At the HSE06@PBE level, KBiHf2O6 [Pmm2] (-3% uniaxial strain along [010]) shows a theoretical band gap of 4.93 eV. At the r²SCAN level, Ta4WMo3N8 [C2/m] (+2.25% biaxial strain in the (010) plane) shows a theoretical band gap of 0.00 eV. At the r²SCAN level, AlB2-type MgB2 [P6/mmm] (+3% uniaxial strain along [1-100]) shows a theoretical band gap of 0.00 eV. Experiment gives unstrained MgB2 (P6/mmm) a band gap of 0 eV (a metal, no gap). At the HSEsol level, ScGa2Y3N6 [Cm] shows a theoretical band gap of 2.79 eV. At the GGA-PBE level, Zn$_{4}$S$_{2}$SeTe [#25] ((010)-plane biaxial strain: -2%) shows a theoretical band gap of 1.17 eV. At the LDA level, rock-salt SnTe [#225] ((110)-plane biaxial strain: +2%) shows a theoretical band gap of 0.00 eV. Experiment gives unstrained SnTe (NaCl type, Fm-3m) a band gap of 0.3 eV. At the r²SCAN level, Pb2HfSnO6 [P4/mmm] (on the lattice of Pb2TiSnO6) shows a theoretical band gap of 3.07 eV. At the HSE level, a two-dimensional (2D) nanosheet of cobalt bromide CoBr$_{2}$ shows a theoretical band gap of 3.50 eV.